r²SCANh run on Mg3ZnBeSe5 (P1, no. 1) finished: computed least direct gap = 3.71 eV, density = 3.84 g/cm³, energy above competing phases = 31 meV/atom
r²SCAN+rVV10 run on PbCdSe2 (P63mc, no. 186) finished: energy of formation = -0.65 eV per atom
r2SCAN run on CaB4O6F2 (P-3), no spin finished: energy of formation = -2.85 eV per atom
r2SCAN run on SrTiTeO6 (P312, no. 149) finished: shear modulus = 47 GPa, Young's modulus = 123 GPa
r²SCAN+rVV10 run on TaBr4F (I4/m) finished: computed band gap = 2.12 eV
r²SCAN+rVV10 run on GeNBr (Cm, no. 8) finished: density = 4.16 g/cm³, energy above competing phases = 41 meV/atom, cohesive energy = 3.82 eV/atom
r2SCAN run on BaCuZnAs2 (P4/nmm, no. 129) finished: energy of formation = -0.71 eV per atom
HSE06+D3 run on MgH2SO4F2 (P21/m, no. 11) finished: volume = 11.7 Å³ per atom
r2SCAN run on VFe2B2 (Pmmn, no. 59) finished: density = 6.58 g/cm³, energy above competing phases = 39 meV/atom, cohesive energy = 5.75 eV/atom, states at Fermi level = 0.34 per eV per atom
HSE06 run on Mn2TiRuO6 (R3) finished: band gap by HSE06 = 1.27 eV
r2SCAN run on NaPt3Cd4 (P4/mmm, no. 123) finished: volume = 17.8 Å³ per atom
r2SCAN run on UCoC2 (P4/nmm, no. 129) finished: volume = 11.0 Å³ per atom
r²SCAN+rVV10 run on CsAl3F10 (Immm, no. 71) finished: volume = 12.9 Å³ per atom
HSE06 run on antimony trioxide (P42/nmc, no. 137) finished: computed band gap = 2.92 eV [experiment: Sb2O3 (Fd-3m): optical gap = 4.0 eV (roughly, for indirect transitions, at an unstated temperature, by optical measurements)]
r²SCAN+D4 run on Rh2TeBr5 (P-1, no. 2), gap: HSE06, wavelength: 589, thickness: 500 finished: computed Kane energy of the transition across the least direct gap = 0.32 eV
r2SCAN run on KCaLaWO6 (F-43m, no. 216) finished: volume = 14.0 Å³ per atom
HSEsol run on Li3BiF6 (P63/m, no. 176) finished: energy of formation = -2.78 eV per atom
r²SCAN+U+V (U and V by linear response) run on Li4MnFe3O8 (C2/m) finished: largest moment of an atom by r2SCAN+U+V = 4.03 μB
r2SCAN run on manganese chromate (P21/c, no. 14) (remark: the magnetic order is undecided) finished: net moment = 0.00 μB per atom [experiment: Mn0.5Cr0.5O2 (alloy, orthorhombically distorted rutile, CaCl2 type, Pnnm): saturation moment per atom = 0.107 μB]
r2SCAN run on epsilon-Hf3N2 finished: density = 13.50 g/cm³, cohesive energy = 7.34 eV/atom, states at Fermi level = 0.25 per eV per atom
PBE run on CoNi3 (P63/mmc, no. 194) finished: largest atomic moment = 1.83 μB, magnetisation = 1.00 T, size of the spin polarisation at Fermi level = 82 %, lead of parallel spins over the best other order = 47 meV per magnetic atom [experiment: CoNi3 (Fm-3m): ordered moment = 1.9 μB (for Co, neutron diffraction), saturation moment per atom = 0.9 μB (extrapolated to 0 K and infinite field, magnetic induction)]
r2SCAN run on Mn3Ir2Au (P4/mmm, no. 123) finished: energy of formation = -0.43 eV per atom
r2SCAN run on Na3NiO3 (Pc, no. 7) finished: net moment = 0.00 μB per atom
r2SCAN run on SrCrF4 (I4/mcm) finished: volume = 14.7 Å³ per atom [experiment: volume = 14.64 Å³/atom (diffraction)]